DFT results

MoZrS4 (space group P-6m2) by PBE+D3(BJ) -> lowest optical phonon at the zone centre (negative if imaginary) 26.19 cm⁻¹
ordered Al0.25In0.75Sb0.5P0.5 (space group Cmm2), at 3 gigapascals by HSE06 hybrid DFT -> computed band gap 0.92 eV
Hg2AgAu (space group Pmm2), biaxially strained by -1.5% in the (001) plane by DFT (PBEsol) -> volume 18.6 Å³ per atom
VZrSe4 (space group Pc) by SCAN (remark: doubtful: it includes the strain energy of another functional's geometry) -> formation energy -0.98 eV per atom
Al4NiO7 (space group Cmcm) by r2SCAN meta-GGA -> magnetic moment 0.17 μB per atom
Fe2BaO4 (space group Cm) by PBE+U -> volume 16.1 Å³ per atom; vs observed: Fe2BaO4 (Cmc21): volume 15.47 Å³/atom (diffraction)
Fe3GaO6 (space group R3) by HSE06 hybrid DFT -> largest spin moment on one atom 4.161 μB
Ti4CN3 (space group C2/m), uniaxially strained by -0.8% along [100] by DFT-LDA -> density of states within about 0.2 eV of the Fermi level 0.354 states/eV per atom, energy relative to the unstrained cell 0.916 meV/atom, uniaxial stress, positive in tension -3.905 GPa
Cu3Ag2Se4 (space group P-43m), biaxially strained by +1.6% in the (001) plane by DFT (PBEsol) -> volume 21.2 Å³ per atom
TiSe2, 2D form, in-plane εxx = εyy = -2% by DFT (PBEsol) -> density of states within about 0.2 eV of the Fermi level 0.344 states/eV per atom, energy relative to the unstrained cell 7.171 meV/atom, mean in-plane stress, positive in tension -1.772 N/m
BaS2 (space group I4/mmm) by PBE+D3 -> lowest optical phonon at the zone centre (negative if imaginary) 60.07 cm⁻¹
Pt5SSe6Te3 (space group P3m1), +1% biaxial strain in the (0001) plane by optB88-vdW -> density of states within about 0.4 eV of the Fermi level 0.345 states/eV per atom
V2WRe (space group Fm-3m) by DFT (PBEsol) -> formation energy -0.25 eV per atom
Cd4S3Te (space group R-3m) by DFT (PBEsol) -> volume 21.4 Å³ per atom
cubic perovskite YAlO3 (space group Pm-3m) by DFT-LDA -> electron effective mass 0.45 electron masses
GeSi5 (space group Pmma), at 3 gigapascals by GFN1-xTB (tight binding) (remark: without LO-TO splitting) -> highest zone-center phonon 468 cm⁻¹